{"formula": "face-centered cubic Pb", "case": "under an applied pressure of 2 GPa", "experimental value": "Pb (Fm-3m) at ambient pressure: C44 14.4 GPa (single crystal, 293 K, adiabatic, vibrating rod resonance), Poisson's ratio 0.45 (298 K), longitudinal speed of sound 1.96 km/s (298 K), transverse speed of sound 0.69 km/s (298 K); Pb (fcc, Fm-3m) at ambient pressure: Debye temperature 88 K", "xc": "GGA-PBEsol", "C44 [GPa]": 23.31, "isotropic Poisson ratio (VRH)": 0.385, "polycrystalline longitudinal elastic wave velocity v_l [km s⁻¹]": 2.517, "S-wave velocity of the polycrystalline material [km s⁻¹]": 1.088, "elastic Debye temperature θ_D [K]": 119.2}
{"formula": "scheelite-type BaMoO4", "experimental value": "Debye temperature 295 K (calorimetric, relaxation calorimetry at very low temperatures)", "xc": "GGA-PBEsol", "C44 [GPa]": 27.90, "isotropic Poisson ratio (VRH)": 0.325, "polycrystalline longitudinal elastic wave velocity v_l [km s⁻¹]": 4.389, "S-wave velocity of the polycrystalline material [km s⁻¹]": 2.237, "elastic Debye temperature θ_D [K]": 294.1}
{"formula": "tetragonal SrWO4", "xc": "PET-OMAD-S (machine-learned potential)", "C44 [GPa]": 29.81, "isotropic Poisson ratio (VRH)": 0.310, "polycrystalline longitudinal elastic wave velocity v_l [km s⁻¹]": 4.136, "S-wave velocity of the polycrystalline material [km s⁻¹]": 2.168, "elastic Debye temperature θ_D [K]": 296.6}
{"formula": "NbSiC2", "sg": "P-4m2, No. 115", "xc": "MACE-MPA-0 (machine-learned potential)", "C44 [GPa]": 36.85, "isotropic Poisson ratio (VRH)": 0.377, "polycrystalline longitudinal elastic wave velocity v_l [km s⁻¹]": 6.280, "S-wave velocity of the polycrystalline material [km s⁻¹]": 2.793, "elastic Debye temperature θ_D [K]": 407.8}
{"formula": "tetragonal ZrH2", "xc": "PET-OMAD-S (machine-learned potential)", "C44 [GPa]": 22.96, "isotropic Poisson ratio (VRH)": 0.416, "polycrystalline longitudinal elastic wave velocity v_l [km s⁻¹]": 5.229, "S-wave velocity of the polycrystalline material [km s⁻¹]": 1.980, "elastic Debye temperature θ_D [K]": 322.4}
{"formula": "ZrPtGe", "sg": "F-43m", "xc": "GGA-PBEsol", "C44 [GPa]": 78.94, "isotropic Poisson ratio (VRH)": 0.321, "polycrystalline longitudinal elastic wave velocity v_l [km s⁻¹]": 4.878, "S-wave velocity of the polycrystalline material [km s⁻¹]": 2.506, "elastic Debye temperature θ_D [K]": 312.2}
{"formula": "InAl2P2Sb", "sg": "P3m1", "xc": "PET-OMAD-S (machine-learned potential)", "C44 [GPa]": 26.11, "isotropic Poisson ratio (VRH)": 0.316, "Vickers hardness H_V from an empirical formula [GPa]": 4.078, "polycrystalline longitudinal elastic wave velocity v_l [km s⁻¹]": 5.004, "S-wave velocity of the polycrystalline material [km s⁻¹]": 2.597, "elastic Debye temperature θ_D [K]": 298.5}
{"formula": "AlB2-type ZrB2", "experimental value": "C44 247.5 GPa (single crystal, 300 K), Poisson's ratio 0.11 (polycrystal), Debye temperature 585 K", "xc": "PET-OMAD-S (machine-learned potential)", "C44 [GPa]": 222.7, "ω_max(Γ) of the simulation cell [cm-1]": 739.5, "isotropic Poisson ratio (VRH)": 0.151, "polycrystalline longitudinal elastic wave velocity v_l [km s⁻¹]": 8.885, "S-wave velocity of the polycrystalline material [km s⁻¹]": 5.698, "elastic Debye temperature θ_D [K]": 862.6}
{"formula": "SrSi2", "sg": "P6/mmm, No. 191", "xc": "MACE-MPA-0 (machine-learned potential)", "C44 [GPa]": 37.63, "isotropic Poisson ratio (VRH)": 0.343}
{"formula": "HfWTiC3", "sg": "P3m1", "xc": "PET-OMAD-S (machine-learned potential)", "C44 [GPa]": 204.2, "isotropic Poisson ratio (VRH)": 0.236, "polycrystalline longitudinal elastic wave velocity v_l [km s⁻¹]": 6.654, "S-wave velocity of the polycrystalline material [km s⁻¹]": 3.910, "elastic Debye temperature θ_D [K]": 585.5}
{"formula": "NaCu2", "sg": "P6/mmm, No. 191", "xc": "PET-OMat-S (machine-learned potential)", "C44 [GPa]": 22.52, "isotropic Poisson ratio (VRH)": 0.281, "polycrystalline longitudinal elastic wave velocity v_l [km s⁻¹]": 3.458, "S-wave velocity of the polycrystalline material [km s⁻¹]": 1.908, "elastic Debye temperature θ_D [K]": 240.3}
{"formula": "GaAl2Sb2As", "sg": "I-4m2, No. 119", "xc": "PET-OMAD-S (machine-learned potential)", "C44 [GPa]": 38.99, "isotropic Poisson ratio (VRH)": 0.268, "Vickers hardness H_V from an empirical formula [GPa]": 4.499, "polycrystalline longitudinal elastic wave velocity v_l [km s⁻¹]": 4.534, "S-wave velocity of the polycrystalline material [km s⁻¹]": 2.552, "elastic Debye temperature θ_D [K]": 282.6}
{"formula": "GaAl2NP2", "sg": "P3m1", "xc": "GGA-PBEsol", "C44 [GPa]": 44.07, "isotropic Poisson ratio (VRH)": 0.285, "Vickers hardness H_V from an empirical formula [GPa]": 7.827, "polycrystalline longitudinal elastic wave velocity v_l [km s⁻¹]": 7.252, "S-wave velocity of the polycrystalline material [km s⁻¹]": 3.978, "elastic Debye temperature θ_D [K]": 514.8}
{"formula": "beta-LiPb", "xc": "GGA-PBE", "C44 [GPa]": 14.50, "isotropic Poisson ratio (VRH)": 0.326, "polycrystalline longitudinal elastic wave velocity v_l [km s⁻¹]": 2.503, "S-wave velocity of the polycrystalline material [km s⁻¹]": 1.272, "elastic Debye temperature θ_D [K]": 149.7}
{"formula": "Cu", "sg": "Fm-3m", "experimental value": "C44 75.6 GPa (single crystal, 293 K, adiabatic), Poisson's ratio 0.34 (fcc, 293 K), longitudinal speed of sound 4.6 km/s (plate (bulk) velocity), transverse speed of sound 2250 m/s (polycrystal, ultrasonic), Debye temperature 310 K (fcc, X-ray diffraction)", "xc": "GGA-PBEsol", "C44 [GPa]": 92.08, "isotropic Poisson ratio (VRH)": 0.341, "polycrystalline longitudinal elastic wave velocity v_l [km s⁻¹]": 5.120, "S-wave velocity of the polycrystalline material [km s⁻¹]": 2.514, "elastic Debye temperature θ_D [K]": 374.1}
{"formula": "fluorite-type AuGa2", "experimental value": "Debye temperature 192 K (calorimetric, specific heat at 1.4-4.2 K)", "xc": "GGA-PBE", "C44 [GPa]": 21.78, "isotropic Poisson ratio (VRH)": 0.392, "polycrystalline longitudinal elastic wave velocity v_l [km s⁻¹]": 3.123, "S-wave velocity of the polycrystalline material [km s⁻¹]": 1.317, "elastic Debye temperature θ_D [K]": 163.6}
{"formula": "NaCl", "experimental value": "C44 12.6 GPa (single crystal, 298 K, adiabatic), Poisson's ratio 0.25 (rock salt), longitudinal speed of sound 4.6 km/s (halite), transverse speed of sound 2.628 km/s (halite), Debye temperature 320 K (from elastic constants)", "xc": "GGA-PBEsol", "C44 [GPa]": 11.93, "isotropic Poisson ratio (VRH)": 0.254, "polycrystalline longitudinal elastic wave velocity v_l [km s⁻¹]": 4.581, "S-wave velocity of the polycrystalline material [km s⁻¹]": 2.631, "elastic Debye temperature θ_D [K]": 310.1}
{"formula": "CaCd2Sb2", "sg": "P-3m1, No. 164", "xc": "PET-OMAD-S (machine-learned potential)", "C44 [GPa]": 12.05, "isotropic Poisson ratio (VRH)": 0.316, "polycrystalline longitudinal elastic wave velocity v_l [km s⁻¹]": 3.349, "S-wave velocity of the polycrystalline material [km s⁻¹]": 1.736, "elastic Debye temperature θ_D [K]": 190.9}
{"formula": "ZrPt2Si2", "sg": "I4/mmm, No. 139", "xc": "PET-OMAD-S (machine-learned potential)", "C44 [GPa]": 67.80, "isotropic Poisson ratio (VRH)": 0.365, "polycrystalline longitudinal elastic wave velocity v_l [km s⁻¹]": 4.794, "S-wave velocity of the polycrystalline material [km s⁻¹]": 2.209, "elastic Debye temperature θ_D [K]": 295.8}
{"formula": "Li2CuSn", "sg": "F-43m, No. 216", "xc": "GGA-PBEsol", "C44 [GPa]": 59.59, "isotropic Poisson ratio (VRH)": 0.240, "polycrystalline longitudinal elastic wave velocity v_l [km s⁻¹]": 4.469, "S-wave velocity of the polycrystalline material [km s⁻¹]": 2.612, "elastic Debye temperature θ_D [K]": 349.9}
{"formula": "YScIn2N4", "sg": "R3m, No. 160", "xc": "PET-OMat-S+D3(BJ) (machine-learned potential)", "C44 [GPa]": 90.81, "isotropic Poisson ratio (VRH)": 0.251, "polycrystalline longitudinal elastic wave velocity v_l [km s⁻¹]": 6.727, "S-wave velocity of the polycrystalline material [km s⁻¹]": 3.878, "elastic Debye temperature θ_D [K]": 548.8}
{"formula": "ScAlP2", "sg": "P-4m2, No. 115", "xc": "PET-MAD-S 1.6 (machine-learned potential)", "C44 [GPa]": 12.03, "isotropic Poisson ratio (VRH)": 0.395, "polycrystalline longitudinal elastic wave velocity v_l [km s⁻¹]": 6.422, "S-wave velocity of the polycrystalline material [km s⁻¹]": 2.677, "elastic Debye temperature θ_D [K]": 315.5}
{"formula": "AlCu", "sg": "P4/nmm, No. 129", "xc": "GGA-PBEsol", "C44 [GPa]": 85.80}
{"formula": "YVO4", "sg": "I41/amd", "experimental value": "C44 48.2 GPa (zircon, 300 K, ultrasonic); YVO4 (I41/amd): Poisson's ratio 0.33 (single crystal, Nd-doped)", "xc": "PET-OMAD-S (machine-learned potential)", "C44 [GPa]": 43.21, "isotropic Poisson ratio (VRH)": 0.335, "polycrystalline longitudinal elastic wave velocity v_l [km s⁻¹]": 6.814, "S-wave velocity of the polycrystalline material [km s⁻¹]": 3.396, "elastic Debye temperature θ_D [K]": 480.9}